{"formula": "HfSiC2", "sg": "P3m1", "xc": "PET-OMat-S (machine-learned potential)", "E_form [eV per atom]": -0.10}
{"formula": "cubic cesium cadmium chloride", "case": "+3% biaxial strain in the (001) plane, other dimensions held", "xc": "SevenNet-l3i5+D3(BJ) (machine-learned potential)", "E(ε) − E(0) [meV/atom]": 11.24, "average in-plane stress (tensile positive) [GPa]": 1.893}
{"formula": "AlSe", "case": "sheet, -0.75% uniaxial strain along a shortest lattice vector", "xc": "DFT-PBEsol", "electron affinity (EA) [eV]": 3.56}
{"formula": "Ga2Al3As3Sb2", "sg": "R3m", "xc": "DFT-PBEsol", "lattice parameter a [Å]": 4.149, "lattice parameter c [Å]": 50.76, "crystal density [g/cm^3]": 4.534, "average nearest-neighbor distance [Å]": 2.507}
{"formula": "strontium magnesium tungstate", "sg": "P4/mcc", "xc": "DFT-PBEsol", "energy relative to the I4/m ordering [meV/atom]": 99.22}
{"formula": "LiZnC12", "sg": "P6/mmm", "xc": "GFN1-xTB (tight binding)", "V/N [Å3/atom]": 11.4}
{"formula": "Hg3Zn5Se8", "sg": "Pm", "case": "+2% biaxial strain in the (001) plane, other dimensions held", "xc": "DFT-PBE", "E(ε) − E(0) [meV/atom]": 6.780, "average in-plane stress (tensile positive) [GPa]": 2.093}
{"formula": "alpha-GeTe", "sg": "R3m", "case": "-2.4% biaxial strain in the (10-10) plane, other dimensions held", "xc": "PET-OMAD-S (machine-learned potential)", "lowest optical phonon frequency at Γ (imaginary shown as negative) [cm^-1]": 48.79}
{"formula": "AlGa3Sb4", "sg": "P-43m", "xc": "PET-MAD-S 1.6+D3(BJ) (machine-learned potential)", "V/N [Å3/atom]": 28.6}
{"formula": "beta-MoGe2", "sg": "I4/mmm", "case": "-0.5% biaxial strain in the (001) plane", "xc": "PET-OMat-S (machine-learned potential)", "lowest optical phonon frequency at Γ (imaginary shown as negative) [cm^-1]": 178.8}
{"formula": "Zn2TeSe", "sg": "P-4m2", "case": "+1% biaxial strain in the (100) plane", "xc": "DFT-PBE", "lowest optical phonon frequency at Γ (imaginary shown as negative) [cm^-1]": 59.76}
{"formula": "WCo3Si4", "sg": "R3", "xc": "SevenNet-l3i5 (machine-learned potential)", "single-crystal elastic constant C44 [GPa]": 65.29}
{"formula": "SnPb2S3", "sg": "I4/mmm", "case": "-0.75% uniaxial strain along [001]", "xc": "SCAN", "E(ε) − E(0) [meV/atom]": 0.690, "applied uniaxial stress (σ > 0 for tension) [GPa]": -1.101}
{"formula": "sodium ferrite", "sg": "P4_12_12", "xc": "HSEsol", "magnetic moment [μ_B/atom]": 0.00, "measured": "NaFeO2 (R-3m): saturation moment per atom = 1.25 μB (in a saturating field, pulsed-field magnetization to 25 T)"}
{"formula": "Na3As-type sodium antimonide", "case": "+1.6% biaxial strain in the (0001) plane, other dimensions held", "xc": "DFT-PBE", "theoretical energy band gap [eV]": 0.33, "measured": "Na3Sb (hexagonal, P63/mmc): band gap = 1.1 eV (n-type photocathode)"}
{"formula": "NbTaS2Se2", "sg": "P3m1", "case": "+1.5% biaxial strain in the (0001) plane", "xc": "PBE+D3(BJ)", "(0001) out-of-plane strain [%]": -0.716}